1. triclinic AlClBr2 (P1): PET-MAD-S 1.6+D3(BJ) (machine-learned potential) atomic volume 25.5 Å3/atom
2. trigonal Nb2Mo2CN3 (P3m1): PBEsol atomic volume 10.3 Å3/atom
3. trigonal bismuth thioiodide (P3m1): LDA atomic volume 30.6 Å3/atom; vs measured: BiSI (Pnma): volume = 29.62 Å³/atom (diffraction)
4. trigonal LaZrPd2Sb2 (P-3m1): LDA atomic volume 21.4 Å3/atom
5. trigonal Ag2NaTa3O9 (P-3m1): MACE-MPA-0+D3(BJ) (machine-learned potential) atomic volume 12.6 Å3/atom
6. zinc-blende AlP (F-43m), -1.5% biaxial strain in the (111) plane: WC atomic volume 20.2 Å3/atom
7. trigonal PbCdSSe (P3m1): PBEsol atomic volume 27.5 Å3/atom
8. Ca2Cu4Te3Se (Cm), at 1.5 GPa: HSE06 atomic volume 22.6 Å3/atom
9. triclinic Ba3As2P4N8O6 (P-1), uniaxially strained by +1.2% along [001]: r2SCAN atomic volume 13.8 Å3/atom
10. monoclinic GaAlB2N4 (Pm): PET-OMAD-S (machine-learned potential) atomic volume 8.2 Å3/atom
11. rhombohedral Rb4BeP2 (R-3m): PET-OMat-S (machine-learned potential) atomic volume 37.0 Å3/atom
12. tetragonal PtCuAl2 (I-4m2): MS-PBEl atomic volume 13.7 Å3/atom
13. trigonal Be3SnS2Te2 (P3m1), at 6 gigapascals: r2SCAN+SOC atomic volume 19.0 Å3/atom
14. FrPtF6 (R-3m), -1% biaxial strain in the (0001) plane: HSE06 (remark: doubtful: the cell isn't fully relaxed) atomic volume 20.4 Å3/atom
15. orthorhombic Na4Be4AsP3 (Imm2): HSE06 atomic volume 17.5 Å3/atom
16. NiSnF6 (R-3), at 2.5 GPa: MS-PBEl atomic volume 12.9 Å3/atom; vs measured: NiSnF6 (R-3) at ambient pressure: volume = 13.18 Å³/atom (diffraction)
17. monoclinic CsAgCdO2 (C2/m): r2SCAN atomic volume 20.7 Å3/atom
18. tetragonal TiGeO4 (I-4m2), -2.4% biaxial strain parallel to (001): rigid-ion Morse (force field) atomic volume 10.7 Å3/atom
19. Ti5Cr (Cmmm): HSE06 atomic volume 16.1 Å3/atom
20. rhombohedral AlBP2 (R3m), at 3 gigapascals: r2SCAN atomic volume 15.6 Å3/atom
21. NaLiSe (P4/nmm): LDA atomic volume 18.8 Å3/atom
22. In6AlP4As3 (R3m): HSE06 atomic volume 26.1 Å3/atom
23. CsI2 (C2/m), +2% biaxial strain in the (100) plane: r2SCAN atomic volume 57.4 Å3/atom
24. hexagonal GeSiC2 (P-6m2), at 3 gigapascals: r2SCAN+rVV10 atomic volume 13.8 Å3/atom
25. AgAl3 (P21/m): PBEsol atomic volume 16.2 Å3/atom
26. rhombohedral LaBiAl2O6 (R3), +3% biaxial strain parallel to (0001): PBEsol atomic volume 11.4 Å3/atom
27. hexagonal Ni6SnSb (P-6m2): PET-OMat-S (machine-learned potential) atomic volume 12.9 Å3/atom
28. tetragonal InAl2GaSb4 (I-4): r2SCAN atomic volume 30.6 Å3/atom
29. hexagonal Mo3Rh2Co (P-6m2): PBEsol atomic volume 13.8 Å3/atom
30. Al2O3 (R3m): MACE-MPA-0 (machine-learned potential) atomic volume 9.3 Å3/atom; vs measured: Al2O3 (R-3c): volume = 8.47 Å³/atom (300 K, diffraction)
31. trigonal Zn2STe (P3m1): SG4 atomic volume 23.4 Å3/atom
32. rhombohedral CaMgPH (R-3m), +1% biaxial strain parallel to (11-20): PBEsol atomic volume 18.3 Å3/atom